{"compound": "SnGe3Se4", "space_group": "Pm", "system": "uniaxial strain ε = -3.6% along [010]", "method": "HSE06 hybrid DFT", "computed E_g (direct) [eV]": 1.263}
{"compound": "Ga3AlN4", "space_group": "P3m1", "method": "DFT-LDA", "computed E_g (direct) [eV]": 2.498, "measured": "Ga3AlN4 (alloy, P63mc): band gap = 3.95 eV (film, 106 nm, 300 K, spectroscopic ellipsometry)"}
{"compound": "In2Ga2Se3Te", "system": "nanosheet", "method": "DFT (PBEsol)", "computed E_g (direct) [eV]": 1.105}
{"compound": "2H-WTe2", "system": "biaxial ε_∥ = +1.6%, (0001) plane", "method": "GLLB-SC", "computed E_g (direct) [eV]": 1.153}
{"compound": "NaInI2O6", "space_group": "Pc", "method": "HSE06 hybrid DFT", "remark": "doubtful: the cell's symmetry or starting geometry may have kept it from a lower structure", "computed E_g (direct) [eV]": 2.045}
{"compound": "PbTiBr6", "system": "sheet", "method": "HSE06 hybrid DFT", "computed E_g (direct) [eV]": 2.367}
{"compound": "GaInSb2", "space_group": "P3m1", "method": "PBE0", "remark": "doubtful: the step to a band edge, which was taken from another method's bands, may not hold here", "computed E_g (direct) [eV]": 0.776, "measured": "Ga0.5In0.5Sb (alloy, F-43m): band gap = 0.34 eV"}
{"compound": "NaHF2", "space_group": "R-3m", "system": "-2.4% uniaxial strain along [0001]", "method": "HSE06@PBE", "computed E_g (direct) [eV]": 9.010}
{"compound": "BC2N", "space_group": "P2221", "system": "at 2 GPa", "method": "HSE06@PBE", "computed E_g (direct) [eV]": 3.368}
{"compound": "SnGeSi2O8", "space_group": "Pm", "system": "+2% biaxial strain in the (010) plane, other dimensions held", "method": "HSE06@PBE", "computed E_g (direct) [eV]": 3.416}
{"compound": "defect chalcopyrite CdGa2Te4", "space_group": "I-4", "system": "-0.75% uniaxial strain along [001]", "method": "HSE06@PBE", "computed E_g (direct) [eV]": 1.681}
{"compound": "Pb5SSe4", "space_group": "Immm", "system": "+3.6% strain along [001], no Poisson relaxation", "method": "mBJ", "computed E_g (direct) [eV]": 1.061}